Calculations on AlAsO4 (space group I41md) (temperature: 300, grain: 20) with r²SCAN yield a lattice thermal conductivity along c at 300 K by the Boltzmann equation in r2SCAN of 30.92 W/(m K).
Calculations on tetragonal AlTaO4 (space group I41md) (temperature: 300) with r²SCAN yield a lattice thermal conductivity along c at 300 K by the Boltzmann equation in r2SCAN of 10.64 W/(m K). In the lab, AlTaO4 (C2/m) shows a thermal conductivity of 3.9 W/(m K) (polycrystal, 94.5% dense, 298 K, laser flash with DSC heat capacity).
With r²SCAN+rVV10, we obtain for WO2 (space group P63/mmc) (temperature: 300) a lattice thermal conductivity along c at 300 K by the Boltzmann equation in r2SCAN of 2.68 W/(m K) and a rise in the lattice thermal conductivity in r2SCAN with dispersion forces at 300 K with one isotope of each element of 7.3 %.
With r²SCAN, we obtain for CsGaGe28P4 (space group F-43m) (temperature: 300) a lattice thermal conductivity along c at 300 K by the Boltzmann equation in r2SCAN of 6.11 W/(m K).
With r²SCAN, we obtain for trigonal LaNiSbO6 (space group P312) (temperature: 300, grain: 20) a lattice thermal conductivity along c at 300 K by the Boltzmann equation in r2SCAN of 7.57 W/(m K).
With r²SCAN+rVV10, we obtain for trigonal Be3TeSe2 (space group P31) (temperature: 300) a lattice thermal conductivity along c at 300 K by the Boltzmann equation in r2SCAN of 36.60 W/(m K).
Calculations on CuScSe2 (space group P3m1) (temperature: 300) with r²SCAN yield a lattice thermal conductivity along c at 300 K by the Boltzmann equation in r2SCAN of 2.76 W/(m K).
With r²SCAN, we obtain for rhombohedral Sr2HfZrN4 (space group R-3m) (temperature: 300) a lattice thermal conductivity along c at 300 K by the Boltzmann equation in r2SCAN of 3.81 W/(m K).